Calculations on ordered Sr0.5Ca0.5Te (No. 166) with r2SCAN+rVV10 yield a volume of 34 Å³ per atom.
Calculations on Al1 O3 V1 (No. 161) with r2SCAN yield a volume of 9 Å³ per atom.
Calculations on AlBO3 (Pnma) with r2SCAN yield a volume of 8 Å³ per atom. Experimentally, AlBO3 (R-3c) has a volume of 7.91 Å³/atom (diffraction).
With r2SCAN, we obtain for CoFeV5N7 (P3m1) a volume of 8 Å³ per atom.